{"compound": "gamma-InSe", "space_group": "R3m", "method": "hybrid DFT (HSE06)", "calculated VBM–CBM gap [eV]": 1.02, "observed": "band gap 1.35 eV (at an unstated temperature, from exciton peaks in transmission)"}
{"compound": "Cs2AuInBr6", "space_group": "P4/mmm", "system": "on the lattice of Cs2AuInI6", "method": "DFT (PBEsol)", "calculated VBM–CBM gap [eV]": 0.00}
{"compound": "Ni₄AgPdSn₂", "space_group": "R3m, no. 160", "method": "DFT (LDA)", "calculated VBM–CBM gap [eV]": 0.00}
{"compound": "ZnSiN₂", "space_group": "P3m1, no. 156", "method": "GW (G0W0 from PBE)", "calculated VBM–CBM gap [eV]": 1.54}
{"compound": "Sn3GeS8", "space_group": "P2/m", "method": "PBE+D3(BJ)", "calculated VBM–CBM gap [eV]": 0.90}
{"compound": "In₂Ga₂AsPSb₂", "space_group": "Pm, no. 6", "method": "DFT (LDA)", "calculated VBM–CBM gap [eV]": 0.00}
{"compound": "ordered Sc₀.₅Al₀.₅N", "space_group": "P4/mmm, no. 123", "system": "+1% (110) biaxial strain", "method": "DFT (PBE)", "calculated VBM–CBM gap [eV]": 0.72}
{"compound": "ordered Mg₀.₅Hg₀.₅Se", "space_group": "P6₃mc, no. 186", "method": "HSE06@PBE", "calculated VBM–CBM gap [eV]": 0.98}
{"compound": "BaHfNi₄Al₆", "space_group": "P6/mmm, no. 191", "method": "DFT (r2SCAN)", "calculated VBM–CBM gap [eV]": 0.00}
{"compound": "PbSi₄C₇", "space_group": "P-6, no. 174", "system": "at p = 3 GPa", "method": "DFT (LDA)", "calculated VBM–CBM gap [eV]": 0.21}
{"compound": "layered Li2MnO3", "space_group": "C2/m", "system": "-1.6% uniaxial strain along [010]", "method": "DFT (LDA)", "calculated VBM–CBM gap [eV]": 1.48, "observed": "unstrained Li2MnO3 (C2/m): optical gap 2.03 eV (roughly, at an unstated temperature, from the optical absorption edge)"}
{"compound": "MgZn2S3", "space_group": "Cm", "system": "Cm order", "method": "HSEsol", "calculated VBM–CBM gap [eV]": 3.47}
{"compound": "WSe2", "system": "sheet, +4% biaxial strain in its plane", "method": "GFN1-xTB (tight binding)", "calculated VBM–CBM gap [eV]": 1.39}
{"compound": "wurtzite GaN", "space_group": "P63mc", "system": "-0.5% uniaxial strain along [0001]", "method": "HSE06@PBE", "calculated VBM–CBM gap [eV]": 3.25, "observed": "unstrained GaN (2H, P63mc): band gap 3.4 eV"}
{"compound": "Zr3Mo3Bi2", "space_group": "R32", "method": "DFT (LDA)", "calculated VBM–CBM gap [eV]": 0.00}
{"compound": "periclase (MgO)", "system": "(001)-plane biaxial strain: +3%, cell clamped out of plane", "method": "GW (G0W0 from PBE)", "calculated VBM–CBM gap [eV]": 6.48, "observed": "unstrained MgO (Fm-3m): band gap 7.67 eV (ground-state structure, not zinc-blende)"}